| Formula | Symmetry | Case | Method | Remark | Result | experiment |
|---|---|---|---|---|---|---|
| Sc₂SSe₂ | P6̄m2 | - | MACE-MPA-0 (machine-learned potential) | without LO-TO splitting | top zone-centre optical mode 392 cm^-1 | - |
| ordered Ge₀.₅Si₂.₅N₄ | Pm | -2.4% biaxial strain parallel to (100) | DFT-PBEsol | - | εs 8.5 | - |
| MnRu₃ | P6₃/mmc | - | DFT-PBEsol | - | N(E) within ~0.2 eV of EF 0.931 states/eV per atom | - |
| ordered WSe₁.₅S₀.₅ | Cm | - | DFT (LDA) | - | calculated band gap 0.84 eV | - |
| HfTi₂NiSi₄ | Pm | under 10 GPa pressure | DFT-PBEsol | - | lattice parameter a 4.938 Å; unit cell dimension b 3.805 Å; c-axis lattice parameter 5.987 Å; volumetric mass density 6.733 g cm⁻³; mean distance to the closest neighbouring atom 2.410 Å; d_min(Ti–first shell) 2.532 Å | - |
| Ti₄AlSiC₂ | Pm | under 5 GPa pressure | DFT-PBEsol | - | N(E) within ~0.2 eV of EF 0.422 states/eV per atom | - |
| cubic potassium hexabromoplatinate(IV) | - | - | PET-MAD-S 1.6 (machine-learned potential) | - | volume 31.1 A^3/atom | volume 30.80 Å³/atom (diffraction) |
| Sr2ZrRuO6 | C2/m | -1.6% uniaxial strain along [001] | SevenNet-0 (machine-learned potential) | - | strain energy 1.862 meV per atom; axial stress under uniaxial loading (tensile positive) -2.715 GPa | - |
| ordered InP₀.₂₅Sb₀.₇₅ | Pmm2 | - | DFT-PBEsol | - | lattice parameter a 4.493 Å; unit cell dimension b 9.007 Å; c-axis lattice parameter 6.347 Å; volumetric mass density 5.531 g cm⁻³; mean distance to the closest neighbouring atom 2.690 Å | - |
| ordered WS₁.₂₅Se₀.₇₅ | Pm | -1% biaxial strain parallel to (001) | PET-OMAD-S+D3(BJ) (machine-learned potential) | - | strain energy 3.298 meV per atom; ⟨σ∥⟩ (tension positive) -3.079 GPa | - |
| ordered BaZr₀.₅Ti₀.₅O₃ | P4/mmm | +2% biaxial strain parallel to (110) | PET-OMat-S+D3(BJ) (machine-learned potential) | - | volume 14.3 A^3/atom | - |
| ordered Hf₀.₇₅Zr₀.₂₅O₂ | Pmm2 | - | DFT-r2SCAN | - | configurational energy (I4̄2m ordering taken as zero) -0.068 meV per atom | - |
| AuAgO | F4̄3m | - | DFT (LDA) | - | calculated band gap 0.00 eV | - |
| PbSn | Pm3̄m | - | DFT-PBEsol | doubtful | average Fermi velocity 11.86 10⁵ m/s; relative energy vs. the P4/mmm polymorph -96.60 meV per atom | - |
| CuPt-ordered In₀.₅Al₀.₅P | - | - | DFT-PBE | - | E_form -0.41 eV per atom | - |
| WTiO₄ | Pnc2 | - | DFT-PBEsol | - | maximum first-shell O–neighbour separation r_max 2.077 Å | - |
| InGaAl2O6 | R3 | -2.4% biaxial strain in the (0001) plane | PBE+D3(BJ) | - | strain energy 17.98 meV per atom; ⟨σ∥⟩ (tension positive) -12.47 GPa | - |
| MnCo₂Ga | Fm3̄m | lattice parameters set to MnCo₂Sb values | DFT-PBEsol | - | magnetic moment per atom 1.07 μ_B/atom | unstrained MnCo2Ga (L21 full Heusler, Fm-3m): saturation moment per atom 1 μB (single crystal, SQUID magnetometry) |
| Ge5S2Se3 | C2/m | - | MACE-MPA-0 (machine-learned potential) | - | compression modulus 64 GPa | - |
| sodium iodide | Fm3̄m | +0.8% biaxial strain parallel to (110) | PET-OMat-S (machine-learned potential) | - | volume 35.3 A^3/atom | unstrained NaI (Fm-3m): volume 33.90 Å³/atom (diffraction) |
| Li₂MgIn | Fm3̄m | - | rev-vdW-DF2 | - | N(E) within ~0.2 eV of EF 0.311 states/eV per atom; average Fermi velocity 10.03 10⁵ m/s | - |
| ordered CuGa₀.₅Al₀.₅O₂ | P3̄m1 | - | DFT-PBEsol | doubtful | mh* (harmonic average over directions) 3.951 m_e | - |
| full-Heusler VMn₂Al | - | - | DFT-PBEsol | doubtful | magnetic moment per atom 0.49 μ_B/atom | saturation moment per atom 0.485 μB (full Heusler, 5 K, magnetisation) |
| B19 AuCd | Pmma | - | PW91 | - | N(E) within ~0.2 eV of EF 0.291 states/eV per atom; average Fermi velocity 12.12 10⁵ m/s | - |
| Hf2ZrTiS8 | - | sheet | DFT-PBEsol | - | mh* (harmonic average over directions) 0.222 m_e | - |
| Cu₂ZnZrSe₄ | I4̄2m | - | DFT-r2SCAN | - | volume 23.1 A^3/atom | - |
| ZnS | P63/mmc | - | MACE-MPA-0 (machine-learned potential) | - | relative energy vs. the R3m polymorph 318.5 meV per atom | - |
| γ-silicon nitride | Fd3̄m | +1.6% biaxial strain parallel to (110) | BLYP | - | me* 0.39 m_e | Si3N4 (amorphous): electron mass 0.5 m_e (film, approximate value) |
| MoRu | P6̄m2 | under 5 GPa pressure | DFT-r2SCAN | - | (V − V0)/V0 -1.634 % | - |
| AlB3N4 | Imm2 | at 1.5 GPa | PBE+D3(BJ) | - | volume 9.5 A^3/atom | - |
| ordered Al₀.₅Ga₀.₅B₂N₃ | Pm | -3% biaxial strain parallel to (001) | DFT (LDA) | - | calculated lowest direct band-gap energy E_dir 2.463 eV | - |
| InAuO | Cmme | - | MACE-MPA-0 (machine-learned potential) | - | E_form -0.33 eV per atom | - |